Within HSE, rhenium-site manganese in ReAgF6 (space group R-3) (on 1 of 4 sublattice sites) is found to have a density of states within about 0.4 eV of the Fermi level of 0.172 states/eV per atom, a spin polarisation near the Fermi level of 85.24 %, a net spin moment of the cell of 8 μB and a largest spin moment on one atom of 2.721 μB.

Within HSE, a neutral rhodium antisite on the ruthenium site (site 1 of 3) in Y4Ru3Rh (space group P4/mmm) (calculated in a cell of 32 atoms) is found to have a density of states within about 0.4 eV of the Fermi level of 0.455 states/eV per atom.

Indium-site silver (5-fold site) in SrMgIn3 (space group I-4m2) (on 1 of 15 sublattice sites) was studied in r²SCAN, where its density of states within about 0.4 eV of the Fermi level equals 0.292 states/eV per atom.

Within GGA-PBEsol, Zn substituting for Al in PtPdAl (space group Pnma) (1 in 8) is found to have a density of states within about 0.4 eV of the Fermi level of 0.345 states/eV per atom.

Within WC, lanthanum-site potassium in Mg2LaAs2 (space group P-3m1) (on 1 of 9 sublattice sites) is found to have a density of states within about 0.4 eV of the Fermi level of 0.318 states/eV per atom.

Within r²SCAN, Sc2GeTe (space group R-3m) is found to have a density of states within about 0.4 eV of the Fermi level of 0.168 states/eV per atom.

Bismuth-site silicon in Sc6MnBi2 (space group P-62m) (doped with 16.7% silicon) was studied in HSE, where its density of states within about 0.4 eV of the Fermi level equals 0.441 states/eV per atom.

MnNi4Si6 (space group I-42m) was studied in LDA, where its density of states within about 0.4 eV of the Fermi level equals 0.436 states/eV per atom, its spin polarisation near the Fermi level equals -19.20 % and its largest spin moment on one atom equals 3.219 μB.

Within MGGAC, KHg4As3 (space group P4/mmm) is found to have a density of states within about 0.4 eV of the Fermi level of 0.275 states/eV per atom.

Pd5In2Ge (space group Pbam) was studied in v2-sregTM, where its density of states within about 0.4 eV of the Fermi level equals 0.362 states/eV per atom.

Within HSEsol, Zr3MoRu2Si3 (space group Cm) is found to have a density of states within about 0.4 eV of the Fermi level of 0.223 states/eV per atom.

Within BEEF-vdW, tetragonal spinel NiCr2O4 is found to have a density of states within about 0.4 eV of the Fermi level of 1.006 states/eV per atom, a spin polarisation near the Fermi level of 2.51 % and a largest spin moment on one atom of 2.689 μB. When NiCr2O4 (Fddd) is measured, the ordered moment is 1.83 μB (for Ni, 2 K, neutron powder diffraction).

Within GGA-PBEsol, the neutral aluminum vacancy (next to 6 Al and 6 Nb) in TiNbAlN (space group P-6m2) (calculated in a cell of 32 atoms) is found to have a density of states within about 0.4 eV of the Fermi level of 0.493 states/eV per atom.

A neutral titanium antisite on the indium site in Ti6InBi (space group Pm-3) (calculated in a cell of 32 atoms) was studied in BEEF-vdW, where its density of states within about 0.4 eV of the Fermi level equals 1.466 states/eV per atom.

rock-salt HfC (space group Fm-3m) was studied in LDA, where its density of states within about 0.4 eV of the Fermi level equals 0.146 states/eV per atom.

Within GGA-PBEsol, tellurium-site selenium (8-fold site) in Y7Au2Te2 (space group Imm2) (on 1 of 6 sublattice sites) is found to have a density of states within about 0.4 eV of the Fermi level of 0.960 states/eV per atom.